Task: estimate the PBEsol result for LaCoSn6 in P4/mmm, tetragonal (at 1.5 GPa).
Answer: calculated electronic band gap 0.00 eV

Task: estimate the PBEsol result for Ta5C3P2 in R-3m, rhombohedral (-3% uniaxial strain along [0001]).
Answer: electronic DOS in a window of about ±0.2 eV centered on the Fermi energy 0.313 states/eV per atom, E_strain 11.81 meV atom⁻¹ and axial stress under uniaxial loading (tensile positive) -9.803 GPa

Task: estimate the PBEsol result for ordered MgSnTe0.75S0.25Se in P1, triclinic.
Answer: enthalpy of formation -0.69 eV atom⁻¹

Task: estimate the r2SCAN+D3(BJ) result for ZrSn3Se8 in Cm, monoclinic.
Answer: mean distance d_avg of the 3 nearest atoms from the Se site 2.712 Å

Q: What does r2SCAN+D3(BJ) give for orpiment (As2S3) in P21/c (-2% biaxial strain in the (010) plane)?
A: The a is 4.194 Å, the cell parameter along the b axis is 9.708 Å, the c-axis lattice parameter is 11.93 Å, the density ρ is 3.582 g/cm3, the average nearest-neighbor distance is 2.260 Å and the shortest S–neighbor distance in the first coordination shell is 2.246 Å.
As measured, As2S3 (monoclinic layered orpiment, P21/c) has a = 4.22, b = 9.57, c = 11.46 Å (powder XRD, on the paper's own axes). As measured, unstrained As2S3 (orpiment, P21/c) has a density of 3.52 g/cm³ (calculated from unit cell, X-ray).

Q: What does GFN1-xTB (tight binding) give for CuAg7 in Fm-3m (+2% biaxial strain in the (100) plane)?
A: The cell volume per atom is 18.7 Å³ per atom.

Task: estimate the r2SCAN+D3(BJ) result for AlSBr in R3m, rhombohedral.
Answer: cell volume per atom 24.5 Å³ per atom

Task: estimate the SevenNet-0 (machine-learned potential) result for HfFeIr6 in Fm-3m, cubic (remark: not the ground state).
Answer: lowest zone-centre optic mode frequency (negative when imaginary) 35.78 1/cm